* cubic Na2CsAs (Fm-3m): LDA calculated smallest valence-to-conduction band gap at the same k-point 0.651 eV
* tetragonal oxygen (I4/mmm), pressure: 4 GPa: rev-vdW-DF2 calculated electronic band gap 0.0 eV
* GaSc3N4 (Imm2): PET-MAD-S 1.6 (machine-learned potential) atomic volume 13 A^3/atom
* cubic nickel orthogermanate (Fd-3m): HSE06 arithmetic mean of the Voigt and Reuss shear moduli 92.52 GPa, modulus of elasticity (Hill average) 241.6 GPa, elastic constant C11 317.4 GPa, elastic constant C12 151.6 GPa, elastic constant C44 99.55 GPa, largest on-site spin moment 1.740 μ_B; vs measured: ordered moment = 2.2 μB (spinel, for Ni, neutron diffraction)
* tetragonal Zn4Li5Ta (P4/mmm): MACE-MPA-0 (machine-learned potential) atomic volume 16 A^3/atom
* rhombohedral CuK5As2 (R-3m): sX-LDA electron effective mass m* 0.17 m_e
* double perovskite RuLa2LiO6, (001)-plane biaxial strain: -2.4%: PBEsol largest on-site spin moment 1.852 μ_B, median ħω of optical transitions 5.971 eV, ΔE vs. the undeformed cell 8.581 meV atom⁻¹, average in-plane normal stress (+ tensile, − compressive) -4.606 GPa; vs measured: unstrained RuLa2LiO6 (P21/c): ordered moment = 2.2 μB (powder, for Ru, neutron diffraction)
* rhombohedral Ni6Ti7 (R-3m), (0001)-plane biaxial strain: -0.75%: PBEsol DOS within ~0.4 eV of E_F 1.188 states/eV per atom, ΔE vs. the undeformed cell 1.295 meV atom⁻¹, average in-plane normal stress (+ tensile, − compressive) -2.337 GPa
* Ta5W4Al (P4/mmm): r2SCAN atomic volume 17 A^3/atom
* MnGe2SSe2 (Imm2): r2SCAN largest on-site spin moment 4.424 μ_B
* orthorhombic Sn2PbBaO6 (Amm2): LDA calculated smallest valence-to-conduction band gap at the same k-point 1.214 eV
* cubic AlRh2Ti (Fm-3m): MACE-MPA-0 (machine-learned potential) atomic volume 14 A^3/atom